{"formula": "w-BN", "sg": "P63mc, #186", "xc": "HSE06@PBE", "calculated bandgap energy [eV]": 6.57, "experimental value": "BN (phase not stated): band gap = 6.4 eV (300 K, indirect)"}
{"formula": "GaCu", "sg": "P3m1", "xc": "LDA", "calculated bandgap energy [eV]": 0.00}
{"formula": "β′-AgCd", "case": "+2.4% strain along the [111] axis, no transverse cell relaxation", "xc": "LDA", "resistivity–mean free path product in the basal plane [10⁻¹⁶ Ω m²]": 8.871, "ρλ product along [001] [10⁻¹⁶ Ω m²]": 8.588, "ΔE vs. the undeformed cell [meV per atom]": 5.823, "uniaxial tensile stress (negative in compression) [GPa]": 4.240}
{"formula": "frankdicksonite (BaF2)", "xc": "PBEsol", "lowest ω_opt(Γ) (< 0 if imaginary) [cm⁻¹]": 183.7, "directionally averaged lattice thermal conductivity κ_L at 300 K [W m⁻¹ K⁻¹]": 6.730, "isotropic average of the lattice thermal conductivity tensor at 300 K in the absence of isotopic disorder [W m⁻¹ K⁻¹]": 6.746, "experimental value": "thermal conductivity = 11.7 W/(m K)"}
{"formula": "rock-salt ZnO", "sg": "Fm-3m", "case": "at 6 GPa", "xc": "PBEsol", "second-order elastic constant C44 [GPa]": 83.76, "isotropic Poisson ratio (VRH)": 0.339, "speed of sound (longitudinal, polycrystalline) [km s⁻¹]": 6.674, "aggregate shear-wave velocity V_S [km s⁻¹]": 3.292, "θ_D from the mean sound velocity [K]": 520.1, "experimental value": "ZnO (P63mc) at ambient pressure: Poisson's ratio = 0.351 (ceramic, 298 K, 0.5% porosity), longitudinal speed of sound = 6340 m/s, or 6.34 km/s, transverse speed of sound = 2868 m/s, or 2.868 km/s (ceramic, conventionally sintered, extrapolated to zero porosity, ultrasonic velocity), Debye temperature = 414 K (calorimetric, T→0 limit from published cryogenic heat capacities)"}
{"formula": "fluorite-type SnO2", "sg": "Fm-3m", "xc": "PBEsol", "volume per atom [Å3/atom]": 11.0, "experimental value": "SnO2 (P42/mnm): volume = 11.92 Å³/atom (diffraction)"}
{"formula": "Sc2InN3", "sg": "P-3m1", "xc": "PBE", "volume per atom [Å3/atom]": 12.1}
{"formula": "AlN", "xc": "PET-OMat-S (machine-learned potential)", "directionally averaged lattice thermal conductivity κ_L at 300 K [W m⁻¹ K⁻¹]": 272.9, "κ_lat ⊥ c at 300 K [W m⁻¹ K⁻¹]": 281.5, "κ_L along the c axis at 300 K [W m⁻¹ K⁻¹]": 255.8, "isotropic average of the lattice thermal conductivity tensor at 300 K in the absence of isotopic disorder [W m⁻¹ K⁻¹]": 273.3, "experimental value": "thermal conductivity = 285 W/(m K) (hexagonal), thermal conductivity = 285 W/(m K) (295 K), thermal conductivity = 170 W/(m K) (packaging material)"}
{"formula": "ZrTa2C3", "sg": "I4/mmm, #139", "xc": "PBEsol", "enthalpy of formation [eV atom⁻¹]": -0.77}
{"formula": "rock-salt SnTe", "sg": "Fm-3m", "xc": "WC", "volume per atom [Å3/atom]": 31.5, "experimental value": "volume = 31.11 Å³/atom (diffraction)"}
{"formula": "HfSnS4", "sg": "I-4, #82", "xc": "PBEsol", "second-order elastic constant C13 [GPa]": 14.05, "second-order elastic constant C33 [GPa]": 29.42, "second-order elastic constant C44 [GPa]": 10.84, "isotropic Poisson ratio (VRH)": 0.248, "speed of sound (longitudinal, polycrystalline) [km s⁻¹]": 2.181, "aggregate shear-wave velocity V_S [km s⁻¹]": 1.262}
{"formula": "cristobalite-type BPO4", "sg": "I-4", "xc": "PBEsol", "calculated bandgap energy [eV]": 7.31}